When Mg(NH₃)₂I₂ (space group C2/m, No. 12) is calculated with hybrid DFT (HSE06), the calculated E_gap is 4.77 eV. We ran hybrid DFT (HSE06) on ScGeSe₃ (space group Cmc2₁, No. 36) and found that its calculated E_gap is 0.00 eV. We ran hybrid DFT (HSE06) on SrPdGe (space group P2₁/c, No. 14) and found that its calculated E_gap is 0.00 eV. We ran hybrid DFT (HSE06) on RbRuCl₆ (space group R-3m, No. 166) and found that its calculated E_gap is 1.57 eV. We ran hybrid DFT (HSE06) on ordered K₁.₅Na₀.₅Te (space group Ibam, No. 72) and found that its calculated E_gap is 2.78 eV. We ran hybrid DFT (HSE06) on C₁₁H₁₄ClN₃O₂S (space group P-1, No. 2) and found that its calculated E_gap is 4.32 eV. When GaV₃O₉ (space group C2/c, No. 15) is calculated with hybrid DFT (HSE06), the calculated E_gap is 3.95 eV. When ordered Cs₀.₅Rb₀.₅Br (space group P4/mmm, No. 123) is calculated with hybrid DFT (HSE06), the calculated E_gap is 5.59 eV. We ran hybrid DFT (HSE06) on Ni₃SnS₄ (space group C2, No. 5) and found that its calculated E_gap is 1.09 eV. When SrYbH₂Cl₂ (space group P4mm, No. 99) is calculated with hybrid DFT (HSE06), the calculated E_gap is 2.64 eV. We ran hybrid DFT (HSE06) on K₃Mn₂Cl₂F₅ (space group I4/mmm, No. 139) and found that its calculated E_gap is 5.44 eV. When Ba₂NF (space group Fd-3m, No. 227) is calculated with hybrid DFT (HSE06), the calculated E_gap is 1.74 eV. We ran hybrid DFT (HSE06) on C₁₇H₁₆N₂O₄ (space group P-1, No. 2) and found that its calculated E_gap is 4.16 eV. When C₁₇H₁₆O₄S (space group Cc, No. 9) is calculated with hybrid DFT (HSE06), the calculated E_gap is 4.42 eV. We ran hybrid DFT (HSE06) on Na₃B₇O₁₂ (space group P-1, No. 2) and found that its calculated E_gap is 6.72 eV. We ran hybrid DFT (HSE06) on C22H12Cl2 (space group P21/c) and found that its calculated E_gap is 1.06 eV. We ran GW (G₀W₀@r2SCAN) on weberite-type Dy₃TaO₇ (space group C222₁, No. 20) (remark: 4f levels left out) and found that its calculated E_gap is 5.74 eV. We ran hybrid DFT (HSE06) on Ag₅GaTe₆ (space group C2/m, No. 12) and found that its calculated E_gap is 0.00 eV. When Cs2Lu7CCl18 (space group R-3) is calculated with r2SCAN+rVV10, the calculated E_gap is 0.00 eV. When Pb4Ga4GeS12 (space group P-421c) is calculated with hybrid DFT (HSE06), the calculated E_gap is 3.13 eV. Experimentally, Pb4Ga4GeS12 (P-421c) has a band gap of 2.28 eV (optical absorption edge). We ran hybrid DFT (HSE06) on VHBr4 (space group C2/c) and found that its calculated E_gap is 2.41 eV. We ran hybrid DFT (HSE06) on Li₄Zn(NH₂)₆ (space group C222₁, No. 20) and found that its calculated E_gap is 4.39 eV. When MnHfO3 (space group R-3) is calculated with hybrid DFT (HSE06), the calculated E_gap is 4.79 eV. We ran hybrid DFT (HSE06) on Na2LiCrCl6 (space group R3) and found that its calculated E_gap is 4.01 eV.